Substitutional Al on the Zn site (site 2 of 4) in HgZn2SSe2 (Pm) (1 in 8) was studied in r²SCAN, where its a equals 7.013 Å, its lattice parameter b equals 4.056 Å, its unit cell dimension c equals 10.16 Å, its average of the 4 shortest interatomic distances from the doping site equals 2.375 Å and its relative change in mean atomic volume equals 1.512 %.
Substitutional Sn on the Si site in W2Mo4C5Si (P3m1) (1 in 4) was studied in r²SCAN, where its a equals 2.928 Å, its unit cell dimension c equals 18.14 Å, its average of the 6 shortest interatomic distances from the doping site equals 2.688 Å and its relative change in mean atomic volume equals 1.355 %.
Within r²SCAN, InAl5N4As2 (R3) is found to have an a of 6.016 Å and a unit cell dimension c of 18.11 Å.
Within HSE06+D3, H2HgNCl (Pmma) is found to have an a of 6.790 Å, a lattice parameter b of 4.385 Å, a unit cell dimension c of 5.079 Å, a density ρ of 5.536 g cm⁻³, a ⟨dNN⟩ of 1.489 Å and an average distance from Cl to its 2 nearest neighbors of 2.287 Å. When H2HgNCl (phase not stated) is measured, the density is 5.38 g/cm³ (298 K).
Ca2RhPdSn4 (Amm2) was studied in GGA-PBEsol, where its a equals 7.460 Å, its lattice parameter b equals 4.365 Å and its unit cell dimension c equals 10.89 Å.
Substitutional Si on the Ge site (5-fold site) in LaNiGe3 (I4mm) (1 in 15) was studied in r²SCAN, where its a equals 4.397 Å, its unit cell dimension c equals 9.653 Å, its mean shortest interatomic distance from the doping site equals 2.281 Å and its relative change in mean atomic volume equals -0.701 %.
Cd substituting for In in InGaAl2O6 (R-3) (1 in 4) was studied in r²SCAN, where its a equals 5.088 Å, its unit cell dimension c equals 14.12 Å, its average of the 6 shortest interatomic distances from the doping site equals 2.209 Å and its relative change in mean atomic volume equals 0.486 %.
Substitutional Cd on the Zn site in LN-type ZnSnO3 (1 in 8) was studied in r²SCAN, where its a equals 5.316 Å, its unit cell dimension c equals 14.06 Å, its average of the 3 shortest interatomic distances from the doping site equals 2.158 Å and its relative change in mean atomic volume equals 1.494 %.
Within r²SCAN, WAu (Pm-3m) is found to have an a of 3.213 Å, a density ρ of 19.06 g cm⁻³, a ⟨dNN⟩ of 2.783 Å and a minimum interatomic distance of 2.783 Å.
Within r²SCAN, Co5Ni (Pm) is found to have an a of 2.469 Å, a lattice parameter b of 3.999 Å, a unit cell dimension c of 6.571 Å, a density ρ of 9.206 g cm⁻³, a ⟨dNN⟩ of 2.453 Å and an average distance from Ni to its 12 nearest neighbors of 2.466 Å.
A film, in (100) orientation, of TiAu (about 14 Å thick) was studied in GGA-PBEsol, where its a equals 2.866 Å, its lattice parameter b equals 4.924 Å, its ⟨dNN⟩ equals 2.767 Å and its z_max − z_min of the atomic positions equals 11.57 Å.
MgYPd (Pnma) was studied in r²SCAN, where its a equals 7.149 Å, its lattice parameter b equals 4.203 Å, its unit cell dimension c equals 8.637 Å, its density ρ equals 5.621 g cm⁻³, its ⟨dNN⟩ equals 2.841 Å and its minimum interatomic distance equals 2.768 Å.
Within GGA-PBEsol, Zn2PN3 (Cmc2_1) is found to have an a of 9.306 Å, a lattice parameter b of 5.434 Å, a unit cell dimension c of 4.939 Å, a density ρ of 5.418 g cm⁻³, a ⟨dNN⟩ of 1.757 Å and an average distance from P to its 4 nearest neighbors of 1.666 Å. In the lab, it shows a = 9.378, b = 5.477, c = 4.924 Å (powder X-ray diffraction, on the paper's own axes).
Within r²SCAN, OsTlCl6 (R-3m) is found to have an a of 9.576 Å and a unit cell dimension c of 8.249 Å.
Substitutional Mn on the Cu site in lautite (CuAsS) (Pnma) (1 in 8) was studied in r²SCAN, where its a equals 11.38 Å, its lattice parameter b equals 3.886 Å, its unit cell dimension c equals 5.330 Å, its average of the 4 shortest interatomic distances from the doping site equals 2.443 Å and its relative change in mean atomic volume equals 1.969 %.
Within GGA-PBEsol, substitutional Cs on the K site in KAg2AlF6 (R-3) (1 in 4) is found to have an a of 6.002 Å, a unit cell dimension c of 14.20 Å, an average of the 6 shortest interatomic distances from the doping site of 2.822 Å and a relative change in mean atomic volume of 2.681 %.
Within rVV10, P substituting for As in Sb4AsTe7 (P-3m1) (1 in 4) is found to have an a of 4.431 Å, a unit cell dimension c of 23.21 Å, an average of the 6 shortest interatomic distances from the doping site of 2.965 Å and a relative change in mean atomic volume of -0.431 %.
In2AlNP2 (P1) was studied in r²SCAN, where its a equals 3.850 Å, its lattice parameter b equals 6.723 Å and its unit cell dimension c equals 10.16 Å.
Substitutional Bi on the Ge site in Ni9Ge2As (P4/mmm) (1 in 8) was studied in r²SCAN, where its a equals 3.560 Å, its unit cell dimension c equals 10.68 Å, its average of the 12 shortest interatomic distances from the doping site equals 2.615 Å and its relative change in mean atomic volume equals 1.958 %.
Substitutional Sc on the Ti site in TiVMo2O6 (R3) (1 in 4) was studied in r²SCAN (remark: doubtful: the cells may differ in a second way, such as a distortion that only some of them made, so their differences needn't come from the stated change), where its a equals 5.042 Å, its unit cell dimension c equals 14.77 Å, its average of the 6 shortest interatomic distances from the doping site equals 2.113 Å and its relative change in mean atomic volume equals 0.989 %.
Within r²SCAN, AuAg8In3 (P3m1) is found to have an a of 3.049 Å and a unit cell dimension c of 28.10 Å.
Substitutional Ni on the Zn site in Hf4ZnInN2 (P-6m2) (1 in 4) was studied in r²SCAN, where its a equals 3.232 Å, its unit cell dimension c equals 14.12 Å, its average of the 12 shortest interatomic distances from the doping site equals 3.011 Å and its relative change in mean atomic volume equals -0.863 %.
Sc6Zn5Si (Cmmm) was studied in r²SCAN, where its a equals 4.689 Å, its lattice parameter b equals 14.12 Å, its unit cell dimension c equals 6.615 Å, its density ρ equals 4.737 g cm⁻³, its ⟨dNN⟩ equals 2.822 Å and its minimum interatomic distance equals 2.788 Å.
Within r²SCAN, substitutional Zn on the In site in InBiO4 (P2/c) (1 in 4) is found to have an a of 4.846 Å, a lattice parameter b of 5.942 Å, a unit cell dimension c of 5.383 Å, an average of the 6 shortest interatomic distances from the doping site of 2.094 Å and a relative change in mean atomic volume of -1.073 %.
Within r²SCAN, Sc8Hf2Zr (P-1) is found to have an a of 4.560 Å, a lattice parameter b of 7.228 Å, a unit cell dimension c of 8.638 Å, a density ρ of 5.058 g cm⁻³, a ⟨dNN⟩ of 3.172 Å and a minimum interatomic distance of 3.123 Å.
Ga5AlPAs5 (Cm) was studied in r²SCAN, where its a equals 17.36 Å, its lattice parameter b equals 3.983 Å and its unit cell dimension c equals 7.967 Å.
Fe5PtPd2Ni2 (P4mm) was studied in GGA-PBEsol, where its a equals 2.618 Å and its unit cell dimension c equals 18.00 Å.
Ti3NbCo8 (Cm) was studied in r²SCAN, where its a equals 8.086 Å, its lattice parameter b equals 4.669 Å and its unit cell dimension c equals 8.088 Å.
BiS2 (C2/m) was studied in HSE06+D3, where its a equals 15.76 Å, its lattice parameter b equals 4.015 Å, its unit cell dimension c equals 11.51 Å, its density ρ equals 6.268 g cm⁻³, its ⟨dNN⟩ equals 2.408 Å and its lattice angle β of the conventional cell equals 127.4 degrees.
Substitutional Li on the Ni site in V6PtNi (Pm-3) (1 in 4) was studied in r²SCAN, where its a equals 4.723 Å, its average of the 12 shortest interatomic distances from the doping site equals 2.654 Å and its relative change in mean atomic volume equals 0.506 %.
Within GGA-PBEsol, a film, in (010) orientation, of ScZrZn3 (about 13 Å thick (on the ordered crystal's own axes)) is found to have an a of 3.207 Å, a lattice parameter b of 4.253 Å, a ⟨dNN⟩ of 2.618 Å and a z_max − z_min of the atomic positions of 10.58 Å.
Substitutional Al on the Fe site in BaLa2FeS5 (I4/mcm) (1 in 4) was studied in r²SCAN, where its a equals 7.999 Å, its unit cell dimension c equals 13.59 Å, its average of the 4 shortest interatomic distances from the doping site equals 2.216 Å and its relative change in mean atomic volume equals 0.248 %.